Simulation summary

At the DFT (LDA) level, PbSn4S5 in I4/mmm (-2% uniaxial strain along [110]) shows a cell volume per atom of 23.4 Å^3/atom.
At the MACE-MPA-0 (machine-learned potential) level, Mg3Zn2Se5 in I4/mmm, no. 139 (at 20 GPa) shows a cell volume per atom of 16.6 Å^3/atom.
At the DFT-PBE level, MoAg in R-3m, no. 166 shows a density of states within about 0.2 eV of the Fermi energy of 0.787 states/eV per atom and a structural energy difference relative to the Cmmm form of 6.55 meV per atom.
According to RPBE, Li3TaSe2Te2 in F-43m, no. 216 (remark: doubtful: it includes the strain energy of another functional's geometry) has an E_f of -0.88 eV per atom.
At the r²SCAN+D3(BJ) level, Bi2Te3-type In2Te3 shows a cell volume per atom of 30.8 Å^3/atom. Measurements on In2Te3 (F-43m) find a volume of 35.18 Å³/atom (diffraction).
According to PBE+D3(BJ), Ga2SeS in R3m (remark: without LO-TO splitting) has a highest phonon wavenumber at q = 0 (without LO–TO splitting) of 340 cm-1. As measured, GaSe0.5S0.5 (alloy, layered hexagonal, P63/mmc) has a highest zone-centre phonon of 340 cm⁻¹ (Raman spectroscopy).
According to DFT-PBEsol, beta-Si3N4 in P63/m has a cell volume per atom of 10.6 Å^3/atom. In experiments on Si3N4 (P63/m), the volume is 10.39 Å³/atom (200 K, diffraction).
According to DFT-PBE, B20 NiSi in P213, no. 198 has a density of states within about 0.2 eV of the Fermi energy of 0.346 states/eV per atom.
According to HSE06@PBE, As4S4TeSe in Imm2 has a calculated minimum vertical band gap of 2.249 eV.
According to DFT-r2SCAN, PdV2O6 in R3, no. 146 has a maximum local spin moment of 1.260 μB.
At the DFT-PBE level, RbKSn2O3 in R-3m, no. 166 (-0.5% biaxial strain in the (0001) plane) (remark: without LO-TO splitting) shows a highest phonon wavenumber at q = 0 (without LO–TO splitting) of 622 cm-1.
At the AM05 level, Pb7S4Se3 in R-3m, no. 166 (R-3m order with 43% unlike pairs) shows a cell volume per atom of 27.0 Å^3/atom.
According to DFT-r2SCAN, CsPbBrCl2 in P4/mmm (-1% biaxial strain in the (100) plane) has a unit-cell parameter c of 5.899 Å, a theoretical density of 4.337 g/cm3, a mean nearest-neighbour distance of 3.078 Å, a d_min(Cl–first shell) of 2.804 Å, a maximum distance from Cl to its first-shell neighbors of 2.841 Å and an out-of-plane strain ε⊥ for the (100) orientation of 0.300 %.
According to PBE+D3(BJ), Sn2Ge5Si in P3m1, no. 156 (+3.6% shear strain between [0001] and [11-20]) has a density of states within about 0.2 eV of the Fermi energy of 0.108 states/eV per atom.
At the DFT-r2SCAN level, TaNbC2 in P-6m2, no. 187 (+3% uniaxial strain along [11-20]) shows a calculated electronic band gap of 0.00 eV.
According to DFT-PBE, Li2HfWO6 in R3, no. 146 (-4.5% uniaxial strain along [0001], other dimensions held) (remark: doubtful) has an effective mass of electrons of 1.34 m0.